According to DFT (PBEsol), Ag1 Au2 Cu1 in #65 has a volume of 15.6 Å³ per atom.
In experiments on unstrained Nb1 O1 (Pm-3m), the volume is 12.44 Å³/atom (diffraction). According to SevenNet-0 (machine-learned potential), Nb1 O1 in #221 (under biaxial strain of +1% in the (110) plane) has a volume of 13.0 Å³ per atom.
Measurements on Bi2Ti4O11 (C2/m) find a volume of 12.24 Å³/atom (diffraction). According to r2SCAN meta-GGA, Bi2Ti4O11 in C2/m has a volume of 12.2 Å³ per atom.
According to PET-MAD-S 1.6 (machine-learned potential), K4 Sb2 Zn1 in #166 has a volume of 42.6 Å³ per atom.
At the PET-OMat-S (machine-learned potential) level, Au1 Co2 Mn1 N1 in #123 shows a volume of 11.6 Å³ per atom.
According to DFT (PBEsol), Al6 As1 B1 P6 in #160 has a volume of 19.5 Å³ per atom.
Experimentally, Fe1 Ga1 (R-3m) has a volume of 13.33 Å³/atom (diffraction). According to r²SCAN+rVV10, Fe1 Ga1 in #63 (remark: not the ground state) has a volume of 13.1 Å³ per atom.
According to PET-OMat-S (machine-learned potential), Cl6 Cs2 K1 Y1 in #225 has a volume of 36.4 Å³ per atom.
According to r2SCAN meta-GGA, Nb1 O8 Sc2 Ta1 in #5 has a volume of 11.0 Å³ per atom.
According to vdW-DF3-opt2, C1 Re3 in #187 has a volume of 12.4 Å³ per atom.
At the PBEsol+D4 level, Ga2 S1 Se2 in #44 shows a volume of 22.5 Å³ per atom.
According to HSE06+D3(BJ), Se2 Te2 Ti1 Zr1 in #156 has a volume of 24.1 Å³ per atom.
At the DFT (PBEsol) level, Ca1 K2 S4 Sn2 in #12 (under biaxial strain of +2.4% in the (100) plane) shows a volume of 30.5 Å³ per atom.
According to HSE06 hybrid DFT, Mo1 N2 Zn1 in #194 (under biaxial strain of -0.75% in the (101̄0) plane) has a volume of 9.6 Å³ per atom.
When unstrained O2 Te1 (P41212) is measured, the volume is 14.70 Å³/atom (diffraction). According to r2SCAN meta-GGA, O2 Te1 in #5 (under biaxial strain of -1.5% in the (100) plane) has a volume of 15.7 Å³ per atom.
At the DFT (PBEsol) level, Al1 Ga3 P4 in #25 shows a volume of 20.2 Å³ per atom.
In experiments on La2PdO4 (I4/mmm), the volume is 14.82 Å³/atom (diffraction). At the r2SCAN meta-GGA level, Nd2CuO4-type La₂PdO₄ shows a volume of 14.9 Å³ per atom.
According to DFT (PBEsol), B1 Hf1 Ni2 Rh3 Ti2 in #38 has a volume of 13.0 Å³ per atom.
According to DFT (PBEsol), Al1 Cd1 In2 Pt2 in #115 has a volume of 20.4 Å³ per atom.
According to BEEF-vdW, Mo4 Ta2 W3 in #164 has a volume of 16.4 Å³ per atom.
According to r²SCAN+rVV10, Mo3Mn in Cmmm has a volume of 14.9 Å³ per atom.
According to HSE06 hybrid DFT, As2 Na4 Zn1 in #166 has a volume of 27.2 Å³ per atom.
According to vdW-DF-cx, Nb2 Ti6 V1 Zn3 in #65 (under biaxial strain of +2.4% in the (001) plane) has a volume of 16.0 Å³ per atom.
At the r²SCAN+D4+SOC level, Fr2NaAlF6 in Fm-3m shows a volume of 16.6 Å³ per atom.